Calculations on ordered Mg0.25Hg0.5Zn0.25Te (space group Pmm2) with GGA-PBEsol yield a mass density of 6.378 g cm⁻³, an average nearest-neighbor distance of 2.716 angstrom, an a of 4.519 angstrom, a length of lattice vector b of 9.082 angstrom, a lattice parameter c of 6.352 angstrom and an average Mg-site bond length (4 nearest neighbors) of 2.784 angstrom.

Calculations on Ru3IrO8 (space group C2/m) (+1.5% (001) biaxial strain) with GFN1-xTB (tight binding) yield a strain energy per atom of 3.479 meV atom⁻¹ and an average of the two in-plane principal stresses (tension taken as positive) of 3.426 GPa.

Calculations on CaMgHfGe2 (space group Cmmm) with GGA-PBE yield a compression modulus of 69 GPa.

Calculations on YSc2N3 (space group P-3m1) with rSCAN yield an average volume per atom of 12.5 Å³/atom.

With MACE-MPA-0+D3(BJ) (machine-learned potential), we obtain for ordered Ga0.75Al0.25As (space group P3m1) (under uniaxial strain of +0.75% in the [0001] direction) an average volume per atom of 23.0 Å³/atom.

Experimentally, unstrained InTe (tetragonal TlSe-type, I4/mcm) has a band gap of 0.4 eV (77 K, scanning tunnelling spectroscopy). With r²SCAN, we obtain for InTe (space group P-6m2) (-1.5% (0001) biaxial strain) a computed band gap of 0.73 eV.

Calculations on Ta3AlC4 (space group Cmmm) with GGA-PBEsol yield a mass density of 12.04 g cm⁻³, an average nearest-neighbor distance of 2.187 angstrom, an a of 6.215 angstrom, a length of lattice vector b of 8.820 angstrom, a lattice parameter c of 3.109 angstrom and an average Al-site bond length (6 nearest neighbors) of 2.175 angstrom.

With LAK, we obtain for HfWO5 (space group Pmn21) an electron effective mass of 0.80 m0.

Calculations on ordered Ba0.5Sr0.5TiO3 (space group R3m) with MACE-MPA-0 (machine-learned potential) yield an average volume per atom of 12.9 Å³/atom.

Calculations on Ga2PN (space group P-4m2) with PET-OMAD-S (machine-learned potential) yield a formation energy from the elements of -0.29 eV/atom.

Calculations on Y3Sc4GaN8 (space group Pmmm) (-1% uniaxial strain along [100]) with r²SCAN yield an average volume per atom of 12.4 Å³/atom.

Calculations on ordered Zn0.5Cd0.5S0.5Se0.5 (space group Pm) (+2% strain along the [010] axis, no transverse cell relaxation) with GGA-PBE yield a hole effective mass (harmonic mean over directions) of 0.241 m0, a strain energy per atom of 2.302 meV atom⁻¹ and a stress along the uniaxial loading direction (positive for tension) of 1.704 GPa.

Calculations on rutile GeO2 with r²SCAN yield a hole effective mass (harmonic mean over directions) of 1.293 m0.

With GGA-PBEsol, we obtain for ordered Zn1.5Cd0.5SnO4 (space group Pm) an average volume per atom of 12.0 Å³/atom.

With GGA-PBE, we obtain for TaMoSSe3 (space group P3m1) (-1% (0001) biaxial strain) a mean density of states in a window of roughly ±0.2 eV centred on EF of 0.441 states/eV per atom.

Calculations on ordered AlP0.25As0.25Sb0.5 (space group Cm) with PET-OMAD-S (machine-learned potential) yield an average volume per atom of 25.1 Å³/atom.

With PET-MAD-S 1.6 (machine-learned potential), we obtain for ordered Ta0.2Nb0.8P (space group P-6m2) (-2% (0001) biaxial strain) a strain energy per atom of 11.14 meV atom⁻¹ and an average of the two in-plane principal stresses (tension taken as positive) of -5.726 GPa.

Calculations on Ni4SiGe3 (space group P21/m) (+1.6% biaxial strain in the (010) plane) with LDA yield an average volume per atom of 12.6 Å³/atom.

As measured, AgBi (phase not stated) has a band gap of 0 eV (a metal, no gap). Calculations on AgBi (space group P4/mmm) with PBE+D3 yield a computed band gap of 0.00 eV.

With GGA-PBE, we obtain for ordered Hf0.5Zr0.5Se2 (space group P21/m) a mass density of 6.871 g cm⁻³, an average nearest-neighbor distance of 2.707 angstrom, an a of 7.383 angstrom, a length of lattice vector b of 3.955 angstrom, a lattice parameter c of 10.02 angstrom and a lattice angle β of the conventional cell of 104.6 degrees.

Calculations on CuO (space group P42/mmc) with GGA-PBE yield an elastic stiffness c13 of 119.4 GPa, an elastic stiffness c33 of 329.9 GPa and an elastic stiffness c44 of 2.82 GPa.

With GGA-PBE, we obtain for cubic spinel CuRh2O4 (under uniaxial strain of +1.5% in the [110] direction) a net magnetization of 0.12 μ_B/atom.

Calculations on La8N4O3Se3 (space group Pm) with GGA-PBEsol yield an average volume per atom of 21.6 Å³/atom.

Calculations on CeHgSn (space group P63mc) with SevenNet-l3i5 (machine-learned potential) yield an elastic stiffness c44 of 22.14 GPa, a Hill-averaged Poisson ratio of 0.370, a polycrystalline P-wave velocity of 2.800 km s⁻¹, a polycrystalline transverse sound velocity of 1.270 km s⁻¹ and an elastic-constant Debye temperature TD of 140.6 K.

Calculations on FePt5 (space group P-3m1) with EAM (force field) (remark: without LO-TO splitting) yield a highest-frequency Γ mode without LO–TO splitting of 237 cm⁻¹.

With GGA-PBEsol, we obtain for GeTeSe4 (space group Cmmm) (at 1.5 gigapascals) a mean density of states in a window of roughly ±0.2 eV centred on EF of 0.588 states/eV per atom.

Calculations on Li2CdSiS4 (space group I-4) with GGA-PBE yield a lowest optical-branch frequency at the BZ center (negative for an imaginary mode) of 87.82 cm⁻¹ and a direction-averaged optical dielectric constant of 4.625.

Calculations on InGa5SbAs5 (space group P3m1) (+1% (0001) biaxial strain) with PET-MAD-S 1.6+D3(BJ) (machine-learned potential) yield a strain energy per atom of 2.016 meV atom⁻¹ and an average of the two in-plane principal stresses (tension taken as positive) of 1.308 GPa.

Calculations on Sr2PbTiO6 (space group P4/mmm) with GGA-PBEsol (remark: without LO-TO splitting) yield a highest-frequency Γ mode without LO–TO splitting of 773 cm⁻¹.

With mBJ, we obtain for Mg2ZnO3 (space group P-3m1) (under uniaxial strain of +3% in the [0001] direction) an electron effective mass of 0.40 m0.

With GGA-PBEsol, we obtain for PdNi3Ge4 (space group Pm) (at 10 gigapascals) an electronic density of states at the Fermi level N(EF) of 0.248 states/eV per atom.

Measurements on SnS (Pnma) find a formation enthalpy of -24 kcal/mol (298 K). With LDA, we obtain for rock-salt SnS (space group Fm-3m) a formation energy from the elements of -0.53 eV/atom.